DFT results

- TiAl2N3 in Pmmn, no. 59, (0 1 0) face, 8.2 Å thick film: PET-OMAD-S (machine-learned potential) surface energy 1.5 J/m2
- CePt2Si2 in P4/nmm, no. 129, (1 0 0) face, 6.3 Å thick film: GGA-PBEsol density of states within about 0.2 eV of the Fermi level 1.848 states/eV per atom
- NbSn2S4Se2 in P3m1, no. 156, neutral interstitial tin (Sn_i), 36-atom supercell: PBE+D3(BJ) largest shift of a host atom 0.380 Å
- In2GaAlAs4 in Cm, (010) surface, 6.2 Å film: GGA-PBE calculated smallest direct gap 0.618 eV
- rutile (titanium(IV) oxide), neutral titanium-site vacancy (V_Ti), 24-atom supercell: GGA-PBE (remark: doubtful: the moment doesn't fit the electron count, so bands are partly filled on this k-mesh) net spin moment of the cell 3.858 μB, largest spin moment on one atom 0.668 μB
- Janus SnSSe in P3m1, no. 156, atomically thin sheet, 3L: PBE+rVV10L (remark: doubtful) electron affinity 5.7 eV
- BaSrZrSnO6 in F-43m, no. 216: GGA-PBE volume 14 Å³/atom
- MoAl5 in P6322, no. 182, (10-10) face, 8.5 Å thick film: GGA-PBEsol work function 4.2 eV
- Li5TlIn in R3m, (11-20) surface, 9.1 Å film: DFT-LDA mean distance to the nearest neighbour 2.699 Å, distance between the film's outermost nuclei 7.457 Å, shortest distance between two atoms 2.554 Å
- α-trisilicon tetranitride in P31c, no. 159: PBEsol+D3 calculated widest gap near the Fermi level 4.447 eV, calculated gap between filled and empty levels 4.447 eV [observed: optical gap 5.6 eV (powder, diffuse reflectance edge)]
- Cd3In2SnO8 in Cm, no. 8: MACE-MPA-0 (machine-learned potential) elastic Debye temperature 298.1 K
- Sc2AlN3 in P-3m1, no. 164, substitutional cadmium impurity at the aluminum site (Cd_Al), 1/4 substitution: GGA-PBEsol substitution energy 5.3 eV